Calculated properties

Compound & Space group & Case & measured & Functional & V/N [A^3/atom] \\
\hline
SnPb4SeTe4 & C2/m & - & - & DFT-HSE06 & 33.0 \\
tetragonal rutile SnO$_2$ & - & - & volume = 11.91 Å³/atom (diffraction) & r2SCAN+D3(BJ)-ATM & 12.0 \\
Ga$_4$AlN$_4$P & R3m & - & - & PET-OMAD-S (machine-learned potential) & 12.7 \\
DyAu3Ga2 & P6/mmm & - & - & MACE-MPA-0 (machine-learned potential) & 19.8 \\
Pd$_7$Cd & Fm$\bar{3}$m & - & - & HISS+SOC & 15.4 \\
InGa$_3$P$_2$Sb$_2$ & P$\bar{4}$m2 & - & - & DFT-r2SCAN & 25.8 \\
Tl$_3$GaO$_4$Cl$_4$ & Fmm2 & - & - & SCAN+rVV10 & 19.6 \\
HfZr$_3$Pd$_2$ & P4mm & at 2 gigapascals & - & SevenNet-0 (machine-learned potential) & 19.8 \\
BaZnIn & C2/m & - & - & DFT-r2SCAN & 29.3 \\
Pb$_4$ZnSSe$_4$ & R3m & - & - & MACE-MPA-0 (machine-learned potential) & 35.1 \\
SiSn & Pmma & - & - & DFT-HSE06 & 26.8 \\
Rb$_2$HfCl$_2$I$_4$ & C2/m & uniaxially strained by -0.5% along [100] & - & vdW-DF-cx & 36.9 \\
Sn$_2$Ge$_2$S$_2$TeSe & Pm & - & - & r2SCAN+rVV10 & 25.5 \\
Ba$_2$Mg$_3$Al & R$\bar{3}$m & - & Ba2Mg3Al (P63/mmc): volume = 29.41 Å³/atom (293 K, diffraction) & DFT-HSE06 & 31.8 \\
In$_2$GaAlAs$_4$ & Cm & - & - & DFT-r2SCAN & 25.6 \\
LuMo$_5$ & P4/mmm & uniaxially strained by +1% along [100] & - & DFT-PBEsol & 16.6 \\
Si$_4$C$_3$Ge & Pmm2 & at 6 gigapascals & - & DFT-r2SCAN & 11.9 \\
GaSe & Cm & - & GaSe (P63/mmc): volume = 24.13 Å³/atom (diffraction) & PET-OMAD-S+D3(BJ) (machine-learned potential) & 22.9 \\
Mg$_2$ZnO$_3$ & I4/mmm & - & - & AM05 & 9.6 \\
CaLaIrCu & Amm2 & - & - & PET-MAD-S 1.6 (machine-learned potential) & 23.4 \\
rhombohedral MnNa$_{3}$H$_{6}$ & R-3 & (11-20)-plane biaxial strain: -1.2% & - & r2SCAN+rVV10 & 10.3 \\
Mo$_2$VSi$_3$ & Amm2 & - & - & r2SCAN+SOC & 13.7 \\
HgSe & P4$_2$/mnm & - & HgSe (F-43m): volume = 27.98 Å³/atom (diffraction) & DFT-PBEsol & 30.4 \\
CsKGa$_2$Pb$_2$ & P4mm & - & - & AM05 & 35.2 \\
Zr$_8$Co$_2$NiPd & P422 & - & - & EAM (force field) & 18.9 \\
AlB2-type TaB2 & P6/mmm & -1% uniaxial strain along [11-20] & unstrained TaB2 (P6/mmm): volume = 8.81 Å³/atom (diffraction) & PET-MAD-S 1.6 (machine-learned potential) & 9.1 \\
Ga$_3$NAs$_2$ & I$\bar{4}$m2 & biaxial ε$_∥$ = +1.5%, (001) plane & - & DFT-r2SCAN & 18.7 \\
Y2Br4ICl & Cm & - & - & rVV10 & 35.2 \\
Ta$_2$NbIr & Fm$\bar{3}$m & - & - & rMS-RPBEl & 16.5 \\
beta-MoB$_2$ & R$\bar{3}$m & - & MoB2 (P6/mmm): volume = 8.27 Å³/atom (diffraction) & DFT-PBEsol & 9.0 \\
ScSi$_2$ & Cmcm & - & ScSi2 (P6/mmm): volume = 15.02 Å³/atom (diffraction) & OFR2 & 16.7 \\
Sr$_2$HfO$_4$ & Pbam & biaxial ε$_∥$ = +1.5%, (001) plane & - & DFT-r2SCAN & 15.2 \\